Calculated properties

NbCsNa<sub>2</sub>O<sub>4</sub> (space group I-42m)
functional: DFT (PBEsol)
static ε<sub>r</sub>: 7.0

Al<sub>4</sub>Ta<sub>2</sub>Ti (space group I4/mmm)
functional: r2SCAN meta-GGA
volume per atom: 17.0 Å³ per atom

MgCd2S3 (space group I-4m2)
functional: PET-OMAD-S (machine-learned potential)
average κ<sub>L</sub> at 300 K: 9.033 W m⁻¹ K⁻¹
κ<sub>L</sub> perpendicular to c at 300 K: 9.725 W m⁻¹ K⁻¹
isotropic average of the lattice thermal conductivity tensor at 300 K in the absence of isotopic disorder: 9.285 W m⁻¹ K⁻¹

Au2In3 (space group P-3m1), on the lattice of Ir2In3
functional: DFT-LDA
density of states within about 0.2 eV of the Fermi energy: 0.338 states/eV per atom

MgCaSrPAs (space group Cmc2<sub>1</sub>), 1.5 GPa
functional: MACE-MPA-0 (machine-learned potential)
remark: without LO-TO splitting
highest-frequency Γ mode without LO–TO splitting: 314 cm^-1

Ca<sub>3</sub>SeC<sub>3</sub> (space group P-6m2), -2.25% strain applied along the [0001] axis
functional: WC
volume per atom: 18.2 Å³ per atom

TaTiP (space group Pmmn)
functional: HSE06 hybrid DFT
computed E<sub>g</sub>: 0.00 eV

L12 Ni<sub>3</sub>Pt
functional: BEEF-vdW
volume per atom: 12.4 Å³ per atom

NbTa<sub>2</sub>AsP<sub>2</sub> (space group Amm2), -3% strain applied along the [001] axis
functional: DFT (PBEsol)
density of states within about 0.2 eV of the Fermi energy: 0.146 states/eV per atom
E<sub>strained</sub> − E<sub>unstrained</sub>: 9.959 meV per atom
stress along the uniaxial loading direction (positive for tension): -6.627 GPa

ZnRhMg (space group Amm2), under biaxial strain of +1% in the (100) plane
functional: HSE06 hybrid DFT
volume per atom: 14.9 Å³ per atom

InTi<sub>4</sub>O<sub>2</sub>S (space group P-6m2), fixed Ti<sub>4</sub>InN<sub>2</sub>S cell
functional: DFT (PBEsol)
remark: doubtful
resistivity ρ at 300 K: 102.1 μΩ cm

Al<sub>2</sub>InScN<sub>4</sub> (space group P-4m2), 10 GPa
functional: PET-OMat-S+D3(BJ) (machine-learned potential)
remark: without LO-TO splitting
highest-frequency Γ mode without LO–TO splitting: 771 cm^-1

Sr2SCl2 (space group R-3m)
functional: r²SCAN+D3(BJ)
CBM effective mass: 0.70 m0

SrBa<sub>2</sub>Te<sub>3</sub> (space group P-3m1)
functional: evGW0@r²SCAN
computed E<sub>g</sub>: 3.06 eV

B<sub>4</sub>N<sub>2</sub>AsP (space group Pm)
functional: optPBE-vdW
volume per atom: 9.3 Å³ per atom

Zn<sub>2</sub>Cd<sub>2</sub>SeTe<sub>3</sub> (space group P3m1)
functional: DFT (PBEsol)
frequency of the lowest Γ-point optical mode (negative values denote imaginary frequencies): 23.61 cm^-1
average κ<sub>L</sub> at 300 K: 2.376 W m⁻¹ K⁻¹
κ<sub>L</sub> perpendicular to c at 300 K: 2.482 W m⁻¹ K⁻¹
lattice thermal conductivity parallel to c (300 K): 2.165 W m⁻¹ K⁻¹
isotropic average of the lattice thermal conductivity tensor at 300 K in the absence of isotopic disorder: 2.404 W m⁻¹ K⁻¹

Sn<sub>2</sub>SrTe<sub>3</sub> (space group P-3m1)
functional: B3PW91
computed smallest direct gap: 1.462 eV

Cu<sub>3</sub>Ir (space group Pmm2)
functional: DFT (PBEsol)
remark: without LO-TO splitting
highest-frequency Γ mode without LO–TO splitting: 261 cm^-1

Ir5Al3 (space group Cmmm)
functional: r²SCAN+SOC
density of states within about 0.2 eV of the Fermi energy: 0.720 states/eV per atom

NiFeMn<sub>2</sub> (space group Pmm2), 4 GPa
functional: SG4
density of states within about 0.2 eV of the Fermi energy: 1.154 states/eV per atom
⟨v<sub>F</sub>⟩: 2.201 10⁵ m/s

Au (space group Fm-3m), -0.75% strain applied along the [111] axis
functional: r²SCAN+D4
density of states within about 0.2 eV of the Fermi energy: 0.269 states/eV per atom
⟨v<sub>F</sub>⟩: 14.29 10⁵ m/s
direction-averaged Drude plasma frequency: 9.204 eV
bare in-plane plasma frequency ω<sub>p</sub>,ab: 9.197 eV
Drude plasma energy ħω_p along the c axis: 9.217 eV
directionally averaged resistivity–mean free path product: 8.409 10⁻¹⁶ Ω m²
experimental value: unstrained Au (Fm-3m): plasma energy 9.06 eV (Drude fit to measured dielectric function), plasma energy 8.9 eV (Drude fit with constant interband permittivity), plasma energy 9.03 eV (Drude fit by eye to infrared optical constants)

Al<sub>2</sub>Se<sub>5</sub> (space group C2/m)
functional: SCAN+rVV10
CBM effective mass: 0.29 m0

Al<sub>2</sub>InSeS<sub>2</sub> (space group C2/m)
functional: PET-OMat-S+D3(BJ) (machine-learned potential)
volume per atom: 24.3 Å³ per atom

RbICl (space group P-1)
functional: r2SCAN meta-GGA
one-third of the trace of the high-frequency dielectric tensor: 3.052
isotropically averaged refractive index n(λ → ∞): 1.747

Ba2MgS2Br2 (space group I4/mmm), -1% biaxial strain in the (100) plane
functional: r2SCAN meta-GGA
E<sub>strained</sub> − E<sub>unstrained</sub>: 1.468 meV per atom
average in-plane normal stress (+ tensile, − compressive): -0.816 GPa

ZnRu<sub>3</sub>V<sub>2</sub> (space group P4/mmm), -2.4% strain applied along the [001] axis
functional: HSE06 hybrid DFT
volume per atom: 13.1 Å³ per atom

Zr<sub>4</sub>InScN<sub>6</sub> (space group C2/m)
functional: HISS
density of states within about 0.4 eV of the Fermi energy: 0.161 states/eV per atom
E<sub>mix</sub> (ref. ScZr<sub>2</sub>N<sub>3</sub> and InZr<sub>2</sub>N<sub>3</sub>, both P-3m1): 15.43 meV per atom

Al<sub>2</sub>GaN<sub>3</sub> (space group P6<sub>3</sub>mc)
functional: r2SCAN meta-GGA
frequency of the lowest Γ-point optical mode (negative values denote imaginary frequencies): 92.69 cm^-1
average κ<sub>L</sub> at 300 K: 160.5 W m⁻¹ K⁻¹
κ<sub>L</sub> perpendicular to c at 300 K: 192.8 W m⁻¹ K⁻¹
lattice thermal conductivity parallel to c (300 K): 96.08 W m⁻¹ K⁻¹
isotropic average of the lattice thermal conductivity tensor at 300 K in the absence of isotopic disorder: 168.3 W m⁻¹ K⁻¹

CuLuO<sub>2</sub> (space group R-3m)
functional: HSE06 hybrid DFT
formation energy from the elements: -2.53 eV atom⁻¹

Zn<sub>3</sub>CdS<sub>3</sub>Se (space group P3m1)
functional: DFT (PBEsol)
isotropically averaged refractive index n(λ → ∞): 2.546

PbCsCO<sub>3</sub>F (space group P-6m2)
functional: PBEsol0
computed smallest direct gap: 5.676 eV

NaCl-type CsF, +0.8% strain applied along the [001] axis
functional: DFT (PBEsol)
remark: doubtful
hole eff. mass (directional harmonic avg.): 1.815 m0